Computed values

Crystal & System & Theory & Shear modulus (Hill average) [GPa] & Young's modulus (Hill average) [GPa] & Elastic constant C11 [GPa] & Elastic constant C12 [GPa] & Elastic constant C13 [GPa] & observed \\
\hline
brucite (H$_2$MgO$_2$) & P = 1.5 GPa & PBE+D3(BJ) & 47.11 & 114.2 & 174.3 & 51.03 & 20.61 & H2MgO2 (P-3m1) at ambient pressure: shear modulus 35.8 GPa (Brillouin elastic constants); H2MgO2 (brucite (CdI2-type, trigonal), P-3m1) at ambient pressure: C12 44.4 GPa (single crystal, 300 K, Brillouin spectroscopy); H2MgO2 (brucite, trigonal, P-3m1) at ambient pressure: C11 156.7 GPa (single crystal, 300 K, Brillouin scattering), C13 12 GPa (single crystal, 300 K, Brillouin scattering) \\